nickel oxide (NiO) in R-3m by rigid-ion Morse (force field) -> elastic modulus C44 115.2 GPa, Poisson's ratio from the Hill-averaged bulk and shear moduli 0.250, polycrystalline longitudinal elastic wave velocity vl 7.180 km/s, S-wave velocity of the polycrystalline material 4.145 km/s, Debye temperature (elastic) 654.0 K [experimental value: Poisson's ratio = 0.28 (single crystal, 298 K, Voigt-Reuss-Hill average of measured pseudocubic elastic constants), longitudinal speed of sound = 6.58 km/s (trigonal, single crystal, 296 K, Hill average from single-crystal constants, ultrasonic pulse), transverse speed of sound = 3.614 km/s (trigonal, single crystal, 300 K, Hill average from single-crystal constants, ultrasonic pulse), Debye temperature = 571.8 K (trigonal, single crystal, 300 K, from elastic constants, ultrasonic pulse)]
ordered InAs0.5P0.5 in P3m1, under biaxial strain of +2% in the (0001) plane by rSCAN -> volume 27.7 Å^3/atom